First-principles data

GGA-PBEsol run on BaSrFeBiO6 [F-43m] (remark: not the ground state; doubtful) finished: near-Fermi-level density of states (DOS, window half-width ≈ 0.2 eV) = 0.170 states/eV per atom, spin polarization around the Fermi energy = -79.52 %
GFN1-xTB (tight binding) run on GaAl2PAs2 [No. 119], +3% biaxial strain in the (001) plane, other dimensions held finished: lowest optical phonon frequency at Γ (imaginary shown as negative) = 69.99 cm^-1
GGA-PBE run on SnSeTe, sheet, on the lattice of MoSeTe finished: lowest optical phonon frequency at Γ (imaginary shown as negative) = 30.88 cm^-1
SevenNet-l3i5 (machine-learned potential) run on CrMoN2 [No. 8] finished: mean atomic volume = 9 Å³/atom
GGA-PBE run on TmCr2B [P6222] finished: ΔE_f = 0.1 eV per atom
GGA-PBEsol run on BiInGa2O6 [R3] finished: crystallographic density D_x = 8.056 g/cm³, mean NN distance = 2.008 angstrom, a = 5.391 angstrom, c-axis length = 13.74 angstrom, average Bi-site bond length (6 nearest neighbors) = 2.369 angstrom
PET-MAD-S 1.6 (machine-learned potential) run on WO3 [P4/nmm], +0.8% biaxial strain in the (001) plane finished: lowest optical phonon frequency at Γ (imaginary shown as negative) = -168.6 cm^-1
PET-OMAD-S (machine-learned potential) run on V2WN3 [No. 190] finished: bulk elastic modulus = 335 GPa
DFT-LDA run on Sn4C3Ge [No. 160] finished: ΔE_f = 0.8 eV per atom
GFN1-xTB (tight binding) run on Ga3P2As [P3m1] finished: lowest optical phonon frequency at Γ (imaginary shown as negative) = 53.74 cm^-1
r²SCAN run on ordered Mg0.5Zn0.5SiO3 [No. 146], -1.2% uniaxial strain along [11-20] finished: ΔE vs. the undeformed cell = 1.524 meV/atom, uniaxial stress σ (positive in tension) = -4.585 GPa
HSE run on Al3PAsSb [No. 156] finished: calculated E_g = 1.1 eV
GGA-PBE run on VNbO4 [P21/c], no spin finished: calculated E_g = 0.0 eV
PET-MAD-S 1.6 (machine-learned potential) run on LiBiTa2N4 [I-4m2] finished: lowest optical phonon frequency at Γ (imaginary shown as negative) = -101.4 cm^-1
PET-OMat-S (machine-learned potential) run on Rb4PtPd [No. 166], on the lattice of K4PtPd finished: bulk elastic modulus = 19 GPa
r2SCAN+rVV10 run on WReS3Se, 2D slab finished: near-Fermi-level density of states (DOS, window half-width ≈ 0.2 eV) = 0.456 states/eV per atom
DFT-LDA run on gamma-TiCu [No. 129], at 16 GPa finished: near-Fermi-level density of states (DOS, window half-width ≈ 0.2 eV) = 0.549 states/eV per atom, average Fermi velocity = 4.196 10⁵ m/s
GGA-PBEsol run on WS3 [No. 74], +2% biaxial strain in the (010) plane finished: mean atomic volume = 19 Å³/atom
GLLB-SC run on Sr2ZnMoO6 [Fm-3m] finished: calculated E_g = 3.8 eV; vs observed: Sr2ZnMoO6 (I4/m): band gap = 2.7 eV (powder, diffuse reflectance)
BLYP run on InCl3, sheet finished: calculated E_g = 3.2 eV
PET-OMat-S+D3(BJ) (machine-learned potential) run on olivine-type MgAl2S4, +1.5% biaxial strain in the (010) plane finished: mean atomic volume = 19 Å³/atom; vs observed: unstrained MgAl2S4 (Pnma): volume = 19.10 Å³/atom (diffraction)
WC run on BaSnO2S [No. 123] (remark: doubtful) finished: near-Fermi-level density of states (DOS, window half-width ≈ 0.2 eV) = 0.124 states/eV per atom
HSE run on LuTe3, 2D slab finished: calculated E_g = 0.0 eV
r2SCAN+D3(BJ) run on Ta [Im-3m] finished: mean atomic volume = 18 Å³/atom; vs observed: volume = 18.01 Å³/atom (diffraction)